{"compound": "orthorhombic lanthanum tantalum oxide (LaTaO4)", "space_group": "Pbca", "system": "+2.4% biaxial strain in the (001) plane", "method": "PET-OMAD-S (machine-learned potential)", "remark": "doubtful", "volume [Å³ per atom]": 14.3, "measured": "unstrained LaTaO4 (Pbca): volume 13.66 Å³/atom (diffraction)"}
{"compound": "tetragonal lead tantalum oxide (PbTa2O6)", "space_group": "P4/mmm", "method": "HSE06 hybrid DFT", "volume [Å³ per atom]": 13.8}
{"compound": "C10H5F5Fe", "space_group": "P21/m", "system": "at 3 GPa", "method": "HSE06+D3", "volume [Å³ per atom]": 9.3, "measured": "C10H5F5Fe (P21/m) at ambient pressure: volume 10.81 Å³/atom (100 K, diffraction)"}
{"compound": "hexagonal yttrium tantalum oxide (YTa7O19)", "space_group": "P-6c2", "method": "DFT (PBEsol)", "volume [Å³ per atom]": 12.2}
{"compound": "Ga2GeN", "space_group": "P63/mmc", "system": "at 12 GPa", "method": "r2SCAN meta-GGA", "volume [Å³ per atom]": 12.7}
{"compound": "tetragonal Ta-Ag-Ni compound Ta2Ag9Ni", "space_group": "P4/mmm", "method": "SevenNet-0 (machine-learned potential)", "remark": "doubtful: it relaxed to a cell whose proportions differ from the given one's by over 8%", "volume [Å³ per atom]": 17.6}
{"compound": "tetragonal Pd-Bi compound Pd3Bi", "space_group": "I4/mmm", "method": "HSE06 hybrid DFT", "volume [Å³ per atom]": 17.2}
{"compound": "Mn6CoNi", "space_group": "P-6m2", "method": "DFT (PBEsol)", "volume [Å³ per atom]": 10.2}
{"compound": "cubic SbGaO3", "space_group": "Pm-3m", "method": "HSE06 hybrid DFT", "volume [Å³ per atom]": 11.1}
{"compound": "C14H18Br2At2N2", "space_group": "P-1", "system": "at 3 GPa", "method": "r2SCAN meta-GGA", "volume [Å³ per atom]": 10.6}
{"compound": "cubic Mn-Al compound MnAl", "space_group": "Pm-3m", "system": "+2.4% biaxial strain in the (001) plane", "method": "HSE06 hybrid DFT", "remark": "doubtful", "volume [Å³ per atom]": 15.1}
{"compound": "tetragonal Y-Cu-In compound Y5CuIn4", "space_group": "P4/mmm", "method": "DFT (PBEsol)", "volume [Å³ per atom]": 24.3}
{"compound": "SnPTe3", "space_group": "Pm", "system": "Pm order with 67% unlike pairs", "method": "DFT (PBEsol)", "volume [Å³ per atom]": 29.4}
{"compound": "orthorhombic titanium tantalum germanide (TiTa2Ge6)", "space_group": "C222", "system": "+2.4% uniaxial strain along [001]", "method": "PET-OMat-S (machine-learned potential)", "volume [Å³ per atom]": 16.5}
{"compound": "hexagonal potassium zinc phosphide (KZnP)", "space_group": "P-6m2", "method": "BEEF-vdW", "volume [Å³ per atom]": 25.6, "measured": "KZnP (P63/mmc): volume 24.48 Å³/atom (diffraction)"}
{"compound": "MnPt2Sn", "space_group": "Fm-3m", "method": "r2SCAN meta-GGA", "volume [Å³ per atom]": 16.5}
{"compound": "triclinic C18H10Cl2O2Se2", "space_group": "P-1", "system": "at 1 GPa", "method": "rVV10", "volume [Å³ per atom]": 10.7}
{"compound": "tetragonal Ta-Co-Al compound TaCo4Al3", "space_group": "P4/mmm", "method": "MACE-MPA-0 (machine-learned potential)", "volume [Å³ per atom]": 12.3}
{"compound": "trigonal rhodium zinc antimonide (Rh3Zn2Sb)", "space_group": "P-3m1", "method": "DFT (PBEsol)", "volume [Å³ per atom]": 14.4}
{"compound": "ZnSe2", "space_group": "Fm-3m", "method": "rSCAN", "volume [Å³ per atom]": 21.3}
{"compound": "monoclinic Y4Sb3Bi", "space_group": "P2/c", "method": "r2SCAN meta-GGA", "volume [Å³ per atom]": 30.4}
{"compound": "trigonal cadmium europium antimonide (Cd2EuSb2)", "space_group": "P-3m1", "method": "MACE-MPA-0 (machine-learned potential)", "volume [Å³ per atom]": 30.2}
{"compound": "Ba2FeCu3Ga10", "space_group": "Cm", "system": "at 7.5 GPa", "method": "r2SCAN meta-GGA", "volume [Å³ per atom]": 17.0}
{"compound": "tetragonal calcium iridium nickel phosphide (Ca2IrNi3P4)", "space_group": "P-4m2", "system": "at 4 GPa", "method": "r2SCAN meta-GGA", "volume [Å³ per atom]": 14.3}
{"compound": "Ru3CuGa4", "space_group": "R-3m", "method": "DFT (PBEsol)", "volume [Å³ per atom]": 13.3}
{"compound": "WO3", "space_group": "Pm-3m", "system": "at 10 GPa", "method": "r2SCAN meta-GGA", "volume [Å³ per atom]": 13.3, "measured": "WO3 (P21/c) at ambient pressure: volume 13.24 Å³/atom (diffraction)"}
{"compound": "monoclinic copper mercury tin telluride (Cu2HgSnTe4)", "space_group": "C2", "method": "BLYP", "volume [Å³ per atom]": 33.3}
{"compound": "hcp Ru", "space_group": "P63/mmc", "system": "-0.8% biaxial strain in the (0001) plane", "method": "SCAN", "volume [Å³ per atom]": 13.2, "measured": "unstrained Ru (P63/mmc): volume 13.57 Å³/atom (diffraction)"}
{"compound": "tetragonal scheelite BiVO4", "space_group": "I4_1/a", "system": "-2% uniaxial strain along [001]", "method": "PET-OMAD-S (machine-learned potential)", "volume [Å³ per atom]": 12.5, "measured": "unstrained BiVO4 (Pbcn): volume 13.44 Å³/atom (diffraction)"}
{"compound": "monoclinic SnBr2I2", "space_group": "C2/c", "method": "PET-OMAD-S+D3(BJ) (machine-learned potential)", "volume [Å³ per atom]": 35.5}
{"compound": "tetragonal platinum copper phosphide (Pt5CuP)", "space_group": "P4/mmm", "system": "-0.75% biaxial strain in the (001) plane", "method": "r2SCAN meta-GGA", "volume [Å³ per atom]": 14.8}
{"compound": "NiPtCuAl3", "space_group": "Pmm2", "system": "at 5 GPa", "method": "DFT (PBEsol)", "volume [Å³ per atom]": 15.3}